Computed values

We ran DFT (r2SCAN) on orthorhombic CaYAgTe₃ in Cmcm (remark: without LO-TO splitting) and found that its highest-frequency Γ mode without LO–TO splitting is 179 cm-1. When orthorhombic Pd₆CuAu₂Zn₃ in Cmmm is calculated with vdW-DF2, the cell volume per atom is 16.8 Å3/atom. We ran DFT (PBEsol) on orthorhombic In₂TeS in Pmn2₁ (+2.4% [001] uniaxial strain) and found that its strain energy Es is 3.741 meV per atom and its σ_uniaxial (tensile > 0) is 1.808 GPa. As measured, ZnSe (zinc blende, F-43m) at ambient pressure has a highest zone-centre phonon of 205 cm⁻¹ (powder, 300 K, Raman scattering). We ran optB88-vdW on zinc blende ZnSe (at a pressure of 2 GPa) (remark: without LO-TO splitting) and found that its highest-frequency Γ mode without LO–TO splitting is 206 cm-1. When tetragonal BaLa₂ZnSe₅ in I4/mcm (using the BaLa₂ZnS₅ cell parameters) is calculated with hybrid DFT (HSE06), the calculated band gap is 1.45 eV. We ran DFT (PBEsol) on cubic Ni₂In in Fd-3m (using the Cu₂In cell parameters) (remark: without LO-TO splitting) and found that its highest-frequency Γ mode without LO–TO splitting is 281 cm-1. When rhombohedral Zn₄SeTe₃ in R3m is calculated with DFT (r2SCAN), the cell volume per atom is 27.1 Å3/atom. When orthorhombic Sc₃Al₂N₅ in Immm is calculated with DFT (PBEsol), the bulk modulus K is 227 GPa. We ran hybrid DFT (HSE06) on FePt2In in P4/mmm (remark: not the ground state) and found that its calculated band gap is 0.00 eV. When trigonal CsRb₂At₃ in P-3m1 (biaxial ε∥ = +1%, (0001) plane) is calculated with hybrid DFT (HSE06), the calculated band gap is 3.89 eV. We ran DFT (PBEsol) on tetragonal RbBe₄As₃ in P4/mmm and found that its bulk modulus K is 48 GPa. When cubic Cs₂NaCdF₆ in Fm-3m is calculated with PET-MAD-S 1.6 (machine-learned potential), the frequency of the lowest Γ-point optical mode (negative values denote imaginary frequencies) is 63.32 cm-1. When rhombohedral LuCaPO in R-3m is calculated with DFT (PBEsol), the formation enthalpy is -1.95 eV atom⁻¹. When Y10ZnIn in I4/mmm is calculated with DFT (r2SCAN), the mass density is 4.816 g cm⁻³, the average nearest-neighbor distance ⟨dNN⟩ is 3.392 Å, the unit-cell parameter a is 5.106 Å, the lattice constant c is 28.29 Å, the avg. distance from Zn to its 8 NNs is 3.181 Å and the avg. distance from In to its 8 NNs is 3.181 Å. We ran MACE-MPA-0+D3(BJ) (machine-learned potential) on trigonal YGaSe₃ in P3m1 and found that its cell volume per atom is 26.6 Å3/atom. We ran DFT (r2SCAN) on trigonal TlCdInI₆ in P312 and found that its direction-averaged hole mass mh (harmonic mean) is 0.722 m_0 and its max. Γ phonon freq. (computed cell) is 138.2 cm-1. When monoclinic Y₄GaPS₂ in P2/m is calculated with PET-OMat-S (machine-learned potential), the formation enthalpy is -1.58 eV atom⁻¹. We ran GW (G₀W₀@r²SCAN) on SbNTe in P21/c and found that its calculated band gap is 1.49 eV. When triclinic BaSr₂Ga₃ in P-1 is calculated with DFT (PBEsol), the modulus of rigidity (Hill average) is 13.60 GPa, the Hill Young's modulus EH is 34.18 GPa, the max. Γ phonon freq. (computed cell) is 227.8 cm-1, the mixing enthalpy with respect to R-3m BaGa and R-3m SrGa is 1.053 meV per atom, the isotropic Poisson ratio (VRH) is 0.257 and the aggregate compressional wave velocity VP is 3.143 km s⁻¹. When monoclinic Hf₃Pt₂ in C2/m is calculated with HSEsol (remark: doubtful: this method may have relaxed the cell to another structure than the given one), the cell volume per atom is 20.7 Å3/atom. When cubic CuSn₂ in Fm-3m is calculated with DFT (LDA), the formation enthalpy is 0.01 eV atom⁻¹. When trigonal YSbO₂S in P3m1 is calculated with DFT (PBEsol), the elastic stiffness c13 is 79.77 GPa, the elastic stiffness c33 is 195.6 GPa, the elastic stiffness c44 is 68.01 GPa, the isotropic Poisson ratio (VRH) is 0.295, the aggregate compressional wave velocity VP is 5.761 km s⁻¹ and the transverse acoustic velocity vT in polycrystalline form is 3.106 km s⁻¹. When tetragonal MgZr₂Ti in P4/mmm is calculated with MACE-MPA-0 (machine-learned potential), the bulk modulus K is 76 GPa. When monoclinic BaSrLa₂I₁₀ in C2 is calculated with DFT (PBEsol), the formation enthalpy is -1.81 eV atom⁻¹.